DFT results

Q: What does r2SCAN give for Fe₁₂SiB₅ (Immm)?
A: The volume is 9.7 Å³ per atom.

Q: What does r2SCAN+U give for ZnVAs₂O₇ (P2₁/c)?
A: The energy of formation is -1.71 eV per atom.

Task: estimate the r2SCAN+rVV10 result for C₁₂H₂₀ (P1̄).
Answer: distance to the next valence band 1.34 eV

Q: What does r2SCAN give for TaNb₂Au₂ (I4/mmm)?
A: The energy of formation is -0.18 eV per atom.

Q: What does r2SCAN give for barium lanthanum indate (BaLaInO₄) (P2₁/c)?
A: The mean Bader charge (Ba) is 1.57 e, the mean Bader charge (La) is 2.07 e, the mean Bader charge (In) is 1.92 e and the mean Bader charge (O) is -1.39 e.

Q: What does r2SCAN give for europium digermanide (EuGe₂) (Cmmm)?
A: The field gradient Vzz (Eu) is -4.81 ×10²¹ V/m², the field gradient's asymmetry (Eu) is 0.75, the quadrupole coupling size (Eu) is 105 MHz, the highest NQR line (Eu) is 29.0 MHz, the field gradient Vzz (Ge) is -8.23 ×10²¹ V/m² and the field gradient's asymmetry (Ge) is 0.67.

Q: What does r2SCAN give for EuPt₄Ag (F4̄3m)?
A: The site moments (Eu) is 6.64 μB and the site moments (Ag) is 0.03 μB.

Task: estimate the r2SCAN result for Ce₈FeS₁₇ (C2/m).
Answer: energy of formation -1.93 eV per atom

Task: estimate the HSE06 result for Mn₄Nb₂O₉ (Cc).
Answer: theoretical band gap 3.41 eV

Task: estimate the HSE06 result for Mg2CrTiN4 (P2/m).
Answer: theoretical band gap 0.00 eV

Q: What does r2SCAN+rVV10 shifted to the HSE06 gap give for CsRb₂Bi (Fm3̄m)?
A: The direct absorption at 589 nm is 20 per μm and the efficiency of an ideal solar cell 0.5 μm thick by direct absorption is 26.0 %.

Q: What does r2SCAN give for NaCl-type gallium telluride?
A: The shear modulus is 23.1 GPa, the Young's modulus is 60.5 GPa, the Poisson ratio is 0.31, the density is 6.52 g/cm³, the hydrostatic bulk modulus is 53.8 GPa and the universal anisotropy index is 0.01.
Measurements on GaTe (C2/m) find a bulk modulus of 36.1 GPa (high-pressure diffraction). Measurements on GaTe (monoclinic, C2/m) find a density of 5.44 g/cm³.

Q: What does r2SCAN+rVV10 give for C₁₂H₈N₂O₄Se (C2/c)?
A: The mean Bader charge (C) is 0.01 e, the mean Bader charge (H) is 0.11 e, the mean Bader charge (O) is -0.50 e, the mean Bader charge (N) is 0.34 e and the mean Bader charge (Se) is 0.39 e.

Task: estimate the r2SCAN+rVV10 result for MgHg₂S₃ (Imm2).
Answer: distance to the next valence band 0.01 eV

Q: What does r2SCAN+rVV10 give for TlAgHfSe₃ (P2₁/m)?
A: The energy above hull is 0.0 meV/atom, the cohesive energy is 4.33 eV/atom, the density is 8.06 g/cm³ and the formation energy with spin-orbit coupling is -0.912 eV/atom.

Task: estimate the r2SCAN result for Tb₂GeB₂O₈ (Pbcn).
Answer: mean electron mass 0.70 electron masses

Task: estimate the r2SCAN+rVV10 result for Fr₂SeBr₄Cl₂ (I4/mmm).
Answer: energy of formation -1.19 eV per atom

Q: What does r2SCAN give for Ca₂Cu₄Si₃P (P4mm)?
A: The resistivity times mean free path along worst axis is 20.2 ×10⁻¹⁶ Ω m².

Q: What does r2SCAN give for KPbIF₂ (Cmcm)?
A: The electron density of states mass is 0.94 m_e, the effective density of conduction states at 300 K is 2.3e+19 per cm³, the distance to the next conduction band is 0.56 eV, the hole mass is 1.1 m_e, the hole density of states mass is 6.1 m_e and the effective density of valence states at 300 K is 3.8e+20 per cm³.

Task: estimate the r2SCAN result for Y₁₁Cu₄Al₉ (Cmmm).
Answer: net moment 0.00 μB per atom

Q: What does r2SCAN give for CaBi4O9 (P2/c)?
A: The mean electron mass is 1.20 electron masses.

Q: What does r2SCAN give for La₂RuIrGe₄ (Amm2)?
A: The elastic constant (C44) is 42.3 GPa, the elastic constant (C55) is 46.1 GPa and the elastic constant (C66) is 17.0 GPa.

Q: What does r2SCAN shifted to the HSE06 gap give for Gd₂(CN₂)NBr (Cmmm)?
A: The refractive index at 589 nm (along a) is 2.31, the refractive index at 589 nm (along b) is 2.41 and the refractive index at 589 nm (along c) is 2.26.

Q: What does r2SCAN+U give for AgCu₄(AsO₄)₃ (C2/c)?
A: The mean Bader basin volume (Ag) is 18.1 Å³, the mean Bader basin volume (Cu) is 10.4 Å³, the mean Bader basin volume (As) is 7.5 Å³ and the mean Bader basin volume (O) is 13.3 Å³.